Computed values

| crystal | symmetry | system | measured | method | remark | result |
|---|---|---|---|---|---|---|
| 4H-ZnS | P63mc | - | ZnS (F-43m): formation enthalpy = -206.1 kJ/mol, or -1.068 eV/atom | DFT (PBEsol) | - | energy of formation -0.81 eV/atom |
| B2 FeRh | - | biaxially strained by -3% in the (001) plane | unstrained FeRh (Pm-3m): volume = 13.41 Å³/atom (diffraction) | PET-OMat-S (machine-learned potential) | - | volume 13.4 Å³/atom |
| InN (indium nitride) | - | - | C12 = 104 GPa (298 K); InN (P63mc): C11 = 225 GPa (film, grazing-incidence inelastic x-ray scattering), C13 = 108 GPa (film, grazing-incidence inelastic x-ray scattering), C33 = 265 GPa (film, grazing-incidence inelastic x-ray scattering) | PBE+SOC | - | shear modulus (Hill average) 47.24 GPa; Young's modulus (Hill average) 123.9 GPa; elastic constant C11 180.2 GPa; elastic constant C12 84.07 GPa; elastic constant C13 69.17 GPa; elastic constant C33 181.8 GPa |
| perovskite KTaO3 | - | - | highest zone-centre phonon = 546 cm⁻¹ (single crystal, 300 K, hyper-Raman scattering) | DFT (PBEsol) | without LO-TO splitting | top optical phonon 533 cm-1 |
| SiO2 | I-4 | - | SiO2 (P42/mnm): optical gap = 8.75 eV (single crystal, 290 K, optical absorption threshold) | HSEsol | - | theoretical smallest direct gap 7.464 eV |
| AgHgAsO3 | Cc | - | - | DFT (PBEsol) | - | volume 14.7 Å³/atom |
| BaSrZr2O6 | Pmm2 | - | - | DFT (PBEsol) | - | energy of formation -3.35 eV/atom |
| NaBa3N | P63/mmc | - | band gap = 0 eV (metallic, no gap) | WC | - | theoretical band gap 0.00 eV |
| HfPbO4 (hafnium lead oxide) | P-4m2 | - | - | DFT (PBE) | - | energy of formation -2.14 eV/atom |
| ordered Si0.5Sn0.5 | P63mc | - | - | DFT (PBEsol) | doubtful: the gap is so narrow that the bands may be crossed or inverted | theoretical band gap 0.05 eV |
| CuAu-I-type GaSb0.5As0.5 | - | biaxially strained by +1.6% in the (110) plane | unstrained GaSb0.5As0.5 (alloy, F-43m): band gap = 0.81 eV | DFT-LDA | - | theoretical band gap 0.00 eV |
| ZrSSe | - | free-standing 2D crystal, in-plane εxx = εyy = -1.6% | - | DFT (PBEsol) | - | theoretical band gap 0.35 eV |